* aluminum antimonide: GGA-PBEsol electron effective mass 0.31 m0; vs lab value: electron mass 0.39 m_e (zincblende)
* hexagonal LaBr3 [P63/m], +2.4% biaxial strain in the (0001) plane: vdW-DF2 calculated E_g 2.51 eV; vs lab value: unstrained LaBr3 (P63/m): optical gap 5.4 eV (10 K, synchrotron luminescence excitation spectra)
* TiTa₂W₂C₅ [Imm2, No. 44]: PET-OMat-S (machine-learned potential) ΔH_f -0.37 eV per atom
* Bi₂Pd [I4/mmm, No. 139], uniaxially strained by -1.2% along [110]: DFT-LDA (remark: without LO-TO splitting) maximum zone-center phonon frequency (no LO-TO splitting) 112 1/cm